DFT results

Crystal	Symmetry	measured	Functional	Result
In$_{2}$Te$_{2}$Se	Imm2, #44	-	HSE06	calculated smallest direct band-gap energy E$_{g}$,dir 1.54 eV
NaLi3TiSe4	P-43m	-	HSEsol	calculated smallest direct band-gap energy E$_{g}$,dir 3.44 eV; ρ$_{calc}$ 2.96 g/cm³; decomposition energy (negative if stable) 33 meV per atom
GePH2	C2	-	HSE06	calculated smallest direct band-gap energy E$_{g}$,dir 3.70 eV
hexagonal antiperovskite Ba$_{3}$SbN	P6$_{3}$/mmc, #194	-	HSE06	calculated smallest direct band-gap energy E$_{g}$,dir 1.48 eV
RbBr	P6$_{3}$/mmc, #194	RbBr (NaCl structure, Fm-3m): band gap = 7.2 eV	HSE06	calculated smallest direct band-gap energy E$_{g}$,dir 5.18 eV
KRa2NpO6	I4/m	-	HSE06	calculated smallest direct band-gap energy E$_{g}$,dir 3.23 eV
chalcopyrite AgInSe$_{2}$	-	band gap = 1.24 eV (chalcopyrite)	HSE06	calculated smallest direct band-gap energy E$_{g}$,dir 0.93 eV
Li$_{2}$AsF$_{5}$	P4$_{2}$, #77	-	PBE	calculated smallest direct band-gap energy E$_{g}$,dir 5.06 eV
NaYO$_{2}$	I4$_{1}$/amd, #141	-	HSE06	calculated smallest direct band-gap energy E$_{g}$,dir 5.96 eV
Ni$_{2}$SiO$_{4}$	P$\bar{3}$, #147	-	r2SCAN+U	calculated smallest direct band-gap energy E$_{g}$,dir 3.67 eV
RbCo$_{2}$F$_{6}$	F$\bar{4}$3m, #216	-	r2SCAN+U	calculated smallest direct band-gap energy E$_{g}$,dir 1.92 eV
La$_{2}$GeI$_{2}$	P6$_{3}$/mmc, #194	-	HSE06	calculated smallest direct band-gap energy E$_{g}$,dir 0.98 eV
Bi$_{2}$OCl$_{2}$F$_{2}$	P$\bar{1}$, #2	-	HSE06	calculated smallest direct band-gap energy E$_{g}$,dir 4.75 eV
Ta$_{2}$O$_{5}$	C2/m, #12	Ta2O5 (Amm2): band gap = 4.0 eV (powder, diffuse reflectance)	HSE06	calculated smallest direct band-gap energy E$_{g}$,dir 4.64 eV
Cs$_{2}$PoF$_{6}$	Fm$\bar{3}$m, #225	-	HSE06	calculated smallest direct band-gap energy E$_{g}$,dir 6.48 eV
Li4CoTiO6	C2	-	r2SCAN+U	calculated smallest direct band-gap energy E$_{g}$,dir 1.90 eV
Cs2HgGePo4	I-42m	-	HSE06	calculated smallest direct band-gap energy E$_{g}$,dir 1.15 eV
Rb$_{2}$SeF$_{6}$	Fm$\bar{3}$m, #225	-	HSE06	calculated smallest direct band-gap energy E$_{g}$,dir 5.75 eV
RbBr$_{5}$	P4bm, #100	-	HSE06	calculated smallest direct band-gap energy E$_{g}$,dir 2.06 eV
Li2Cu2HfS4	I-42m	-	PBE	calculated smallest direct band-gap energy E$_{g}$,dir 2.30 eV
K$_{4}$BeAs$_{2}$	R$\bar{3}$m, #166	-	r2SCAN+rVV10	calculated smallest direct band-gap energy E$_{g}$,dir 1.34 eV
Cs$_{2}$NaYBr$_{6}$ double perovskite	-	-	PBE	calculated smallest direct band-gap energy E$_{g}$,dir 4.24 eV
LiLaO$_{2}$	P2$_{1}$/c, #14	-	PBE	calculated smallest direct band-gap energy E$_{g}$,dir 4.03 eV
LiCu3S2	Ibam	-	r2SCANh	calculated smallest direct band-gap energy E$_{g}$,dir 1.95 eV; ρ$_{calc}$ 4.04 g/cm³; decomposition energy (negative if stable) 28 meV per atom